DFT results

At the DFT-PBEsol level, tetragonal dysprosium vanadate in I41/a, #88 shows a unit-cell edge length a of 5.010 Å, a length of lattice vector c of 11.13 Å, a ρ of 6.595 g/cm^3, a mean nearest-neighbour distance of 1.826 Å and a shortest interatomic contact of 1.724 Å. In experiments on DyVO4 (I41/a), a = 5.041, c = 11.269 Å (powder, X-ray diffraction).

At the r2SCAN-L level, a Cd-on-Ag substitution (Cd_Ag) (next to 8 Ag and 4 Au) in orthorhombic AuAg2 in Fddd, #70 (1-in-16 replacement) shows a density of states within about 0.4 eV of the Fermi energy of 0.278 states/eV per atom.